Computed values

Task: estimate the GGA-PBEsol result for HfPd2Ag (space group I4/mmm) (on the lattice of HfPd2Cu).
Answer: electronic DOS in a window of about ±0.2 eV centered on the Fermi energy 0.323 states/eV per atom and mean carrier speed at the Fermi energy 6.025 10⁵ m/s

Task: estimate the rev-vdW-DF2 result for cubic diamond (carbon) (-1.2% [111] uniaxial strain).
Answer: cell volume per atom 5.7 Å3/atom
As measured, unstrained C (Fd-3m) has a volume of 5.67 Å³/atom (323 K, diffraction).

Task: estimate the MACE-MPA-0 (machine-learned potential) result for intermetallic SrCaLa2Rh (space group P4/mmm).
Answer: cell volume per atom 38.0 Å3/atom

Task: estimate the GW (G0W0 from HSE06) result for AlB2N3 (space group I-4m2) (under 6 GPa).
Answer: calculated electronic band gap 5.08 eV

Task: estimate the GGA-PBEsol result for BiVO4 (bismuth vanadate) (space group Pbcn).
Answer: lowest optical phonon frequency at Γ (imaginary shown as negative) 31.76 1/cm, ε_∞ (isotropic average) 6.343 and directionally averaged long-wavelength refractive index 2.518
As measured, it has a refractive index of 2.5 (pucherite, orthorhombic, at 671 nm, middle principal value, lithium line).

Task: estimate the HSE result for zinc-blende ZnO (-1.2% [001] uniaxial strain).
Answer: ρ 5.673 g/cc, mean nearest-neighbour (NN) spacing 1.978 angstrom, shortest bond length from O to its first coordination sphere 1.978 angstrom, longest center-to-vertex distance in the O coordination polyhedron 1.978 angstrom and mean ε_trans 0.513 %
As measured, unstrained ZnO (zincite, P63mc) has a density of 5.61 g/cm³.

Q: What does GGA-PBEsol give for intermetallic CrIr5 (space group P-62m)?
A: The bulk modulus B is 374 GPa.

Task: estimate the optB88-vdW result for intermetallic TaNi5 (space group F-43m) (+2.4% [111] uniaxial strain).
Answer: electronic DOS in a window of about ±0.2 eV centered on the Fermi energy 0.749 states/eV per atom

Task: estimate the r2SCAN+rVV10 result for intermetallic MgNb2Ni3 (space group P4/mmm) (ε_biax = -1.6% in the (001) plane).
Answer: electronic DOS in a window of about ±0.2 eV centered on the Fermi energy 0.628 states/eV per atom

Task: estimate the optB88-vdW+U+SOC result for intermetallic Eu4PtPd (space group C2/m).
Answer: electronic DOS in a window of about ±0.2 eV centered on the Fermi energy 0.380 states/eV per atom, largest local magnetic moment (spin contribution) 6.717 μB and maximum absolute local orbital moment 0.031 μB

Task: estimate the SOGGA result for ordered Mg0.375Zn0.625O (space group P3m1).
Answer: cell volume per atom 11.8 Å3/atom

Task: estimate the TM result for intermetallic Mg2PtZn (space group P4/mmm).
Answer: E_f -0.42 eV per atom

Q: What does HSE give for intermetallic CaLa2Cd3 (space group P4/mmm)?
A: The electronic DOS in a window of about ±0.2 eV centered on the Fermi energy is 0.743 states/eV per atom.

Task: estimate the SevenNet-0 (machine-learned potential) result for Pb2Ge3Si3 (space group Amm2) (remark: doubtful: it relaxed to a cell whose proportions differ from the given one's by over 8%).
Answer: E_f 0.30 eV per atom

Q: What does HSE give for intermetallic Mo2Ru3Ni (space group P-6m2)?
A: The C13 is 143.4 GPa, the C33 is 455.2 GPa, the C44 is 82.34 GPa, the largest local magnetic moment (spin contribution) is 0.966 μB, the polycrystalline Poisson's ratio ν (Hill average) is 0.317 and the longitudinal sound velocity v_l (polycrystalline) is 6.032 km s⁻¹.

Q: What does PET-OMat-S (machine-learned potential) give for intermetallic Zr6GaZn (space group P-6m2)?
A: The Hill-averaged shear modulus G_H is 39.99 GPa, the Hill Young's modulus E_H is 105.3 GPa, the C11 is 142.2 GPa, the C12 is 81.82 GPa, the C13 is 64.66 GPa and the C33 is 152.0 GPa.